Benchmark for Ta5Sb4 (I4/m)

Lattice constant c: calculated: r²SCAN 3.567 Å; PBEsol 3.524 Å | experiment: 3.542 Å (293 K, diffraction)
Lattice constant a: calculated: r²SCAN 10.31 Å; PBEsol 10.23 Å | experiment: 10.248 Å (Ti5Te4 type)
Volume: calculated: r2SCAN+rVV10 20.79 Å³/atom; PBEsol 20.48 Å³/atom; PET-MAD-S 1.6 (machine-learned potential) 21.03 Å³/atom; PBE 21.28 Å³/atom; r²SCAN 21.07 Å³/atom; PET-OMat-S (machine-learned potential) 21.28 Å³/atom; PET-OMAD-S (machine-learned potential) 20.53 Å³/atom | experiment: 20.62 Å³/atom (293 K, diffraction)